First-principles data

| compound | space group | case | measured | method | remark | result |
|---|---|---|---|---|---|---|
| GeSiO4 | Cmmm | +2% biaxial strain in the (001) plane | - | HSE03 | - | calculated direct band gap 4.411 eV |
| Hf1 Pb3 S9 Zr2 | P3m1 | - | - | DFT (r2SCAN) | - | volumetric mass density 5.431 g/cc; mean nearest-neighbour distance 2.531 angstrom; lattice constant a 7.069 angstrom; c 8.980 angstrom; average S-site bond length (first coordination sphere) 2.601 angstrom |
| HgSO4 | Pmn21 | - | - | DFT-PBEsol | - | effective mass of electrons 0.35 m0 |
| tolbachite (CuCl₂) | - | - | volume 21.92 Å³/atom (diffraction) | r²SCAN+rVV10 | - | atomic volume 21.0 Å^3/atom |
| ordered Sc₀.₅Ga₀.₅N | R3̄m | - | - | HSE03 | - | calculated direct band gap 3.735 eV |
| GeSb2Te4 | - | sheet | - | HSE06@PBE | - | calculated bandgap energy 0.67 eV |
| C3 Ge5 | P4̄3m | - | - | DFT-PBE | without LO-TO splitting | highest phonon wavenumber at q = 0 (without LO–TO splitting) 594 cm-1 |
| Li1 Sb1 Te2 | R3̄m | ε_biax = -2% in the (0001) plane | - | PET-OMAD-S (machine-learned potential) | - | E_strain 4.822 meV/atom; mean in-plane stress (negative in compression) -1.434 GPa |
| Nb1 O4 V1 | Cmmm | - | - | DFT-PBE | - | DOS within ~0.2 eV of EF 0.531 states/eV per atom; spin polarisation of the electronic states near the Fermi level 83.32 %; maximum site-projected spin moment 1.280 μB |
| C1 N2 Nb2 Ti1 | Imm2 | +0.75% [001] uniaxial strain | - | DFT-PBEsol | - | longest center-to-vertex distance in the Nb coordination polyhedron 2.229 angstrom; average transverse strain -0.197 % |
| Sr2TiSnO6 | Fm-3m | - | - | PET-MAD-S 1.6 (machine-learned potential) | - | atomic volume 12.7 Å^3/atom |
| Ca1 Cu1 O12 V4 | P1̄ | - | - | PET-OMat-S (machine-learned potential) | - | softest optical mode frequency at q = 0 (negative if unstable) 39.18 cm-1 |
| Mg2 S3 Se1 Zn2 | P3m1 | - | - | DFT-PBEsol | - | lattice constant a 3.922 angstrom; c 12.95 angstrom; volumetric mass density 3.412 g/cc; mean nearest-neighbour distance 2.376 angstrom; shortest Zn–X distance (X in the first shell) 2.320 angstrom; longest center-to-vertex distance in the Zn coordination polyhedron 2.373 angstrom |
| Ti4VCN4 | R3m | - | - | SevenNet-l3i5 (machine-learned potential) | - | elastic constant C44 131.3 GPa |
| PbSnI6 | - | sheet, +1.2% biaxial strain in its plane | - | DFT-PBEsol | - | electron affinity 5.26 eV |
| O3 Sc2 | C2/m | -2.4% [001] uniaxial strain | - | DFT-PBEsol | - | effective mass of electrons 2.89 m0 |
| In2 Nb1 O8 Sb1 | Cm | - | - | DFT-PBEsol | - | atomic volume 14.2 Å^3/atom |
| Cl6 In1 Li1 Tl2 | P3̄m1 | +2% axial strain along [0001] at fixed cross-section | - | HSE06@PBE | - | calculated bandgap energy 4.87 eV |
| Al2PSb | P-4m2 | - | - | DFT-PBEsol | - | formation enthalpy -0.28 eV/atom |
| S8 Sn2 Ti1 Zr1 | - | 2D form | - | DFT-PBEsol | - | harmonic average of the effective mass of holes over crystal directions 0.625 m0 |
| In1 O7 Sc1 Si2 | C2 | under +0.75% shear between [010] and [001] | - | DFT-PBE | - | effective mass of electrons 0.55 m0 |
| Ge1 Si3 Ti3 W1 | Pm | - | - | DFT-PBE | - | DOS within ~0.2 eV of EF 0.524 states/eV per atom |
| N2 O1 Si1 Ti1 | Cm | - | - | DFT-PBE | - | formation enthalpy -1.64 eV/atom |
| Cr1 Cs3 F7 | P4/mbm | - | - | PBE+U | - | maximum site-projected spin moment 2.000 μB |
| rock-salt VC | - | - | - | DFT (LDA) | without LO-TO splitting | highest phonon wavenumber at q = 0 (without LO–TO splitting) 585 cm-1 |
| HfZrSi2O8 | Pmmm | on the lattice of HfZrGe2O8 | - | HSEsol | - | calculated bandgap energy 3.01 eV |
| B2 Mo1 | P6₃/mmc | P = 16 GPa | B2 Mo1 (phase not stated) at ambient pressure: band gap 0 eV (a metal, no gap) | DFT-PBEsol | - | calculated bandgap energy 0.00 eV |
| Li8 O6 Sn1 | P6₃cm | - | - | rigid-ion Morse (force field) | - | elastic constant C44 25.71 GPa; Voigt-Reuss-Hill Poisson ratio ν_VRH 0.403; longitudinal wave velocity of the polycrystalline aggregate 6.634 km s⁻¹; S-wave velocity of the polycrystalline material 2.670 km s⁻¹; Debye characteristic temperature from elastic data 416.5 K |
| Hf1 S5 Se5 V4 | P3m1 | - | - | PBE+D3(BJ) | doubtful | spin polarisation of the electronic states near the Fermi level 33.83 % |
| γ′-GaNi₃ | - | - | C11 191.1 GPa (rectangular parallelepiped resonance) | r²SCAN+rVV10 | - | DOS within ~0.2 eV of EF 0.598 states/eV per atom; average vF 3.052 10⁵ m/s; spin polarisation of the electronic states near the Fermi level -62.17 %; arithmetic mean of the Voigt and Reuss shear moduli 91.53 GPa; Young's modulus E in the Hill approximation 239.2 GPa; elastic constant C11 273.4 GPa |
| Ga5 N6 Sc1 | Cm | - | - | DFT-PBEsol | - | effective mass of electrons 0.21 m0 |
| LuSe | F-43m | - | LuSe (Fm-3m): volume 21.67 Å³/atom (diffraction) | DFT-PBEsol | - | atomic volume 29.3 Å^3/atom |